Computed values

According to MACE-MPA-0 (machine-learned potential), Hg2SSe in Cm has a bulk elastic modulus of 43 GPa. According to DFT (PBEsol), MnP-type PtGe in Pnma (-2.4% biaxial strain in the (001) plane) has a lattice constant a of 5.603 Å, a cell length b of 3.613 Å, a lattice parameter c of 6.261 Å, a ρ of 14.03 g/cm³, an average nearest-neighbor distance of 2.472 Å and a minimum first-shell distance around Ge of 2.472 Å. Experimentally, PtGe (Pnma) has a = 5.732, b = 3.701, c = 6.088 Å (diffraction, on the paper's own axes). According to RPBE, GeSe2 (germanium(IV) selenide) in I-42d has a calculated minimum direct energy gap of 1.850 eV. When GeSe2 (P21/c) is measured, the band gap is 2.5 eV (crystalline). At the DFT (PBEsol) level, Ni2AuSn in Cmcm (+1.2% [100] uniaxial strain) shows a D(E) averaged from about 0.2 eV below to about 0.2 eV above EF of 0.534 states/eV per atom, a strain energy per atom of 0.161 meV atom⁻¹ and a uniaxial normal stress (compression negative) of 0.478 GPa. At the DFT (PBEsol) level, FeSi in P63/mmc (started as wurtzite) shows a heat of formation of 0.24 eV per atom. As measured, FeSi (P213) has a formation enthalpy of -0.4166 eV/atom (298 K, calorimetry by Körber and Oelsen). According to rSCAN, CsRbTiBr3I3 in C2 has a hole conductivity effective mass (directional harmonic mean) of 0.677 m0. According to r2SCAN meta-GGA, AlB5N6 in P-62m (+1.5% [1-100] uniaxial strain) has a hole conductivity effective mass (directional harmonic mean) of 1.068 m0. According to RPBE, an isolated sheet of GeSe (germanium(II) selenide) (remark: doubtful: it relaxed to a cell whose proportions differ from the given one's by over 8%) has an ionization potential (IP) of 4.85 eV. At the DFT (PBE) level, an isolated sheet of CaZnCl4 shows a calculated minimum direct energy gap of 4.204 eV. At the MACE-MPA-0+D3(BJ) (machine-learned potential) level, Co2GeSi in P21 (ε = +1.5% along [100], all other strain components zero) shows a strain energy per atom of 3.013 meV atom⁻¹ and a uniaxial normal stress (compression negative) of 5.535 GPa. At the DFT (PBE) level, TiTaO4 in Cmmm shows an atomic volume of 11.5 Å^3/atom. According to MACE-MPA-0 (machine-learned potential), HfWS8 in P422 (remark: without LO-TO splitting) has a maximum zone-center phonon frequency (no LO-TO splitting) of 300 cm⁻¹. According to HSE06@PBE, B1 rubidium fluoride has a calculated minimum direct energy gap of 7.980 eV. Experiment gives it a band gap of 10.3 eV (rock salt, mostly low-temperature values). At the rev-vdW-DF2 level, HgSnSTe in Amm2 shows a heat of formation of -0.21 eV per atom. At the DFT (PBEsol) level, InAlO3 in R3m (biaxially strained by -1% in the (11-20) plane) shows a lowest optical-branch frequency at the BZ center (negative for an imaginary mode) of 181.8 cm⁻¹, an average high-frequency dielectric constant of 3.989 and a long-wavelength refractive index n∞ averaged over polarisation directions of 1.997. At the rigid-ion Morse (force field) level, GeZr2O6 in C222 shows a lowest optical-branch frequency at the BZ center (negative for an imaginary mode) of 21.01 cm⁻¹.